DFT results

- Cs₂CrSnCl₆ (I4/mmm): r²SCAN+rVV10 ΔEf -1.78 eV/atom
- SrHg (Pm-3m): r2SCAN ΔEf -0.58 eV/atom
- ZrO₂ (P-42₁m): r2SCAN ΔEf -3.67 eV/atom; vs experimental value: ZrO2 (baddeleyite, P21/c): formation enthalpy = -1100.6 kJ/mol
- PtAlSi (Pnma): r2SCAN ΔEf -0.79 eV/atom
- LuOI (P4/nmm): r2SCAN ΔEf -2.91 eV/atom
- VS₂ (Ibam): r2SCAN ΔEf -0.91 eV/atom
- SrSi(PO₄)₂ (C2/m): r2SCAN ΔEf -2.82 eV/atom
- β-Ta₂N: r2SCAN ΔEf -1.03 eV/atom; vs experimental value: formation enthalpy = -270.7 kJ/mol (298.15 K, combustion bomb calorimetry)
- TlPb₂Se₂Cl (I4/mmm): r2SCAN ΔEf -0.82 eV/atom
- RbNaH₃ (Pm-3m): BEEF-vdW ΔEf 0.23 eV/atom
- MnNiAsP (P3m1): r2SCAN ΔEf -0.41 eV/atom
- MgPd₆SnB (P4/nmm): r2SCAN ΔEf -0.53 eV/atom